Simulation summary

| Compound | Symmetry | System | Functional | Remark | Result | measured |
|---|---|---|---|---|---|---|
| tetragonal hafnium dihydride | - | - | rev-vdW-DF2 | - | average DOS within approximately ±0.2 eV of the Fermi level 0.174 states/eV per atom; ⟨v_F⟩ 4.974 10⁵ m/s | - |
| strontium disilicide (SrSi₂) | P6/mmm, no. 191 | - | r²SCAN | - | formation energy -0.35 eV/atom | SrSi2 (I41/amd): formation enthalpy -120.9 kJ/mol, or -0.4177 eV/atom (298 K, Knudsen effusion mass spectrometry and weight loss) |
| Pb8S7Se | P2/m | +1.5% biaxial strain in the (001) plane, other dimensions held | HSE | - | theoretical E_gap 0.92 eV | - |
| wurtzite CdS | P63mc | - | GW (G₀W₀@PBE) | - | theoretical E_gap 2.23 eV | band gap 2.42 eV (hexagonal) |
| Mg₄SeTe₃ | P4̄m2, no. 115 | biaxially strained by +0.75% in the (100) plane | MACE-MPA-0 (machine-learned potential) | - | ΔE vs. the undeformed cell 0.739 meV per atom; mean in-plane normal stress in the tension-positive convention 0.487 GPa | - |
| RbFe₂Bi₂ | I4/mmm, no. 139 | alternating spin-up and spin-down (100) planes | r²SCAN | - | magnetic moment 0.00 μB per atom | - |
| NbZr₂SiO₈ | P4̄m2, no. 115 | - | MACE-MPA-0 (machine-learned potential) | - | formation energy -2.83 eV/atom | - |
| CsCl-type PdTi | - | - | EAM (force field) | - | atomic volume 16.8 Å³ per atom | volume 16.08 Å³/atom (diffraction) |
| Zn₄SeTe₃ | P4̄m2, no. 115 | - | r²SCAN | - | electron band mass 0.12 m_0 | - |
| Pb₁₀S₉Se | C2/m, no. 12 | uniaxial strain ∥ [001]: +3% | PET-OMAD-S (machine-learned potential) | - | ΔE vs. the undeformed cell 3.087 meV per atom; uniaxial normal stress (compression negative) 1.292 GPa | - |
| ScAlO3 perovskite | Pnma | +0.75% biaxial strain in the (010) plane | PET-OMat-S (machine-learned potential) | - | ΔE vs. the undeformed cell 1.305 meV per atom; mean in-plane normal stress in the tension-positive convention 2.870 GPa | - |
| K2Sn2PSb | P3m1 | - | PET-MAD-S 1.6 (machine-learned potential) | without LO-TO splitting | highest-frequency Γ mode without LO–TO splitting 271 cm⁻¹ | - |
| GeSb₂Se₄ | - | two-dimensional (2D) nanosheet | HSE | doubtful | electron affinity 4.70 eV | - |
| SnZnSi₂O₆ | C2/c, no. 15 | - | r²SCAN | - | formation energy -2.38 eV/atom | - |
| BaSnHf₂O₆ | Amm2, no. 38 | uniaxial strain ∥ [100]: +1.5% | PBE0@PBE | - | theoretical E_g^dir 5.187 eV | - |
| NbOs₂Al | Fm3̄m, no. 225 | - | GGA-PBE | - | formation energy -0.42 eV/atom | - |
| ZrSi₇C₈ | R3m, no. 160 | - | GGA-PBE | - | atomic volume 11.2 Å³ per atom | - |
| MoSSe | P6₃mc, no. 186 | - | optB88-vdW | - | atomic volume 19.6 Å³ per atom | - |
| Sc₆YN₇ | R3̄m, no. 166 | - | PET-OMAD-S+D3(BJ) (machine-learned potential) | without LO-TO splitting | highest-frequency Γ mode without LO–TO splitting 667 cm⁻¹ | - |
| Ta₆NbC₇ | Immm, no. 71 | biaxially strained by +1% in the (001) plane | GGA-PBEsol | - | atomic volume 11.1 Å³ per atom | - |
| AlGaCO | R3m, no. 160 | - | RPBE | without LO-TO splitting | highest-frequency Γ mode without LO–TO splitting 677 cm⁻¹ | - |
| KBiHf₂O₆ | Pmm2, no. 25 | uniaxial strain ∥ [100]: -1.5% | GGA-PBEsol | - | length of lattice vector a 4.007 Å; b 8.280 Å; unit cell dimension c 4.153 Å; mass per unit volume 8.448 g/cm3; ⟨d_NN⟩ 2.130 Å; shortest center-to-vertex distance in the O coordination polyhedron 1.986 Å | - |
| Mo₃ReS₈ | Imm2, no. 44 | biaxially strained by +0.5% in the (010) plane | GGA-PBEsol | - | average DOS within approximately ±0.4 eV of the Fermi level 0.245 states/eV per atom | - |
| Nb₂TiWO₈ | Cm, no. 8 | external pressure of 6 GPa | GGA-PBEsol | - | theoretical E_gap 0.00 eV | - |
| MnFeNi | Imm2, no. 44 | biaxially strained by +1.2% in the (001) plane | vdW-DF-cx | doubtful | ⟨v_F⟩ 2.202 10⁵ m/s | - |
| YIn3O6 | R3 | on the lattice of BiIn3O6 | HSE06@PBE | - | theoretical E_g^dir 3.308 eV | - |
| Sn3GeSi2N8 | Pm | +0.75% biaxial strain in the (010) plane | GGA-PBEsol | - | length of lattice vector a 8.309 Å; b 3.168 Å; unit cell dimension c 8.366 Å; mass per unit volume 5.133 g/cm3; ⟨d_NN⟩ 1.846 Å; shortest center-to-vertex distance in the N coordination polyhedron 1.740 Å | - |
| K₂SbNbO₆ | Pmm2, no. 25 | biaxially strained by -2% in the (100) plane | LDA | - | electron band mass 0.24 m_0 | - |
| SnSeTe | - | sheet, on the lattice of WSeTe | HSE | doubtful: this k-mesh is coarse for a metal | E_vac − E_F 5.74 eV | - |
| Nb₃VSe₈ | P3m1, no. 156 | shear strain of +3.38% between the [0001] and [11̄00] directions | RPBE | - | average DOS within approximately ±0.4 eV of the Fermi level 0.645 states/eV per atom; electron spin polarization in an energy window around E_F -8.85 %; maximum atom-resolved spin moment 0.942 Bohr magnetons | - |
| Al₂SeS | P3̄m1, no. 164 | - | LDA | doubtful: it includes the strain energy of another functional's geometry | formation energy -0.81 eV/atom | - |
| BaAg₂O₂ | I4₁/amd, no. 141 | biaxially strained by +1% in the (110) plane | GGA-PBEsol | - | atomic volume 18.3 Å³ per atom | - |